DFT results

Q: What does r²SCAN give for LiMnF3 (R-3, no. 148) (-1% (11-20) biaxial strain)?
A: The largest on-site spin moment is 4.595 μB, the total energy per atom referenced to zero strain is 0.980 meV per atom and the ⟨σ_∥⟩ (tension positive) is -1.071 GPa.

Task: estimate the r²SCAN result for Tl4MnO4 (P-1, no. 2).
Answer: largest on-site spin moment 4.320 μB

Task: estimate the rev-vdW-DF2 result for H2MnO2 (C2/m, no. 12) (+2% [100] uniaxial strain, lateral dimensions fixed).
Answer: largest on-site spin moment 4.472 μB, total energy per atom referenced to zero strain 0.794 meV per atom and axial stress under uniaxial loading (tensile positive) 2.239 GPa
Experimentally, unstrained H2MnO2 (P-3m1) has an ordered moment of 4.95 μB (powder, for Mn, low-temperature magnetic structure determination).

Q: What does GGA-PBEsol give for Sc2FeO3S (P-6m2, no. 187) (magnetic moments reversed on every other (10-10) plane)?
A: The largest on-site spin moment is 3.024 μB and the ΔE relative to the FM-initialized calculation is -266.5 meV per Fe atom.

Task: estimate the PBE+U result for Na2MnNiO3 (P2_12_12_1, no. 19).
Answer: largest on-site spin moment 4.500 μB

Q: What does GGA-PBEsol give for Mo4AlSe8 (F-43m, no. 216) (starting from the F-43m structure)?
A: The largest on-site spin moment is 0.161 μB.

Task: estimate the GGA-PBE result for Ca2Mn2N (P4/mmm, no. 123) (-1% (001) biaxial strain) (remark: doubtful: differences from other cells or methods may come from unequal k-meshes, smearings or other settings).
Answer: largest on-site spin moment 3.239 μB

Task: estimate the r²SCAN+rVV10 result for CoPbH3 (Cmcm) (remark: doubtful).
Answer: largest on-site spin moment 1.018 μB

Task: estimate the r²SCAN result for LiSrV2O6 (Cmmm, no. 65).
Answer: largest on-site spin moment 0.580 μB

Task: estimate the DFT-LDA result for CdMnS2 (P3m1) (remark: not the ground state).
Answer: largest on-site spin moment 4.670 μB

Q: What does PBE+U give for Ca3CoVO6 (C2/c, no. 15)?
A: The largest on-site spin moment is 2.680 μB.

Q: What does HSE give for FeNbS4 (P-6m2, no. 187)?
A: The largest on-site spin moment is 2.700 μB.

Q: What does GGA-PBE give for Ca2Fe7P4 (Pmn2_1, no. 31)?
A: The largest on-site spin moment is 2.220 μB.

Q: What does revPBE give for BaMnPSb (I4/mmm)?
A: The largest on-site spin moment is 3.140 μB.

Q: What does r²SCAN give for CoCuRh4O8 (F-43m, no. 216)?
A: The largest on-site spin moment is 2.570 μB.

Q: What does GGA-PBE give for Zr2Fe2NiSi4 (Cmce, no. 64)?
A: The largest on-site spin moment is 0.740 μB.